Calculated properties

CdSb-type zinc monoantimonide, temperature: 300; Boltzmann equation in PET-MAD, on a structure that the potential relaxed and DFT didn't; mean lattice thermal conductivity at 300 K by the Boltzmann equation in a learned potential: 2.95 W/(m K); lattice thermal conductivity in its best direction at 300 K by the Boltzmann equation in a learned potential: 3.07 W/(m K); lattice thermal conductivity in its worst direction at 300 K by the Boltzmann equation in a learned potential: 2.79 W/(m K); ratio of the best direction's lattice thermal conductivity to the worst's at 300 K by the Boltzmann equation in a learned potential: 1.10; mean lattice thermal conductivity with one isotope of each element at 300 K by the Boltzmann equation in a learned potential: 2.97 W/(m K); mean width of the phonons, as a share of their frequency, at 300 K by the Boltzmann equation in a learned potential: 3.6 %; vs lab value: thermal conductivity = 3.5 W/(m K) (300 K)
rhombohedral Dy2AuAl6Si4 [R-3m]; r2SCAN (remark: 4f moments left out); net moment: 0.00 μB/atom
IrSn4 [P3121]; PBEsol, Reuss's bound at 300 K; Reuss bulk modulus at 300 K by PBEsol: 87.2 GPa
LaZnBO4 [I-4]; r2SCAN; volume: 11.9 Å³/atom
natroaphthitalite (K0.5Na1.5SO4); r2SCAN+rVV10; net moment: 0.00 μB/atom
orthorhombic TlAgTe [Pnma]; PBEsol, of the electrons alone, at long wavelengths; refractive index: 4.564; birefringence: 0.463
MgHfB4 [P6/mmm]; r2SCAN; energy of formation: -0.60 eV/atom
rhombohedral Rb2BiSbTe4 [R-3m]; r2SCAN+rVV10; energy of formation: -0.67 eV/atom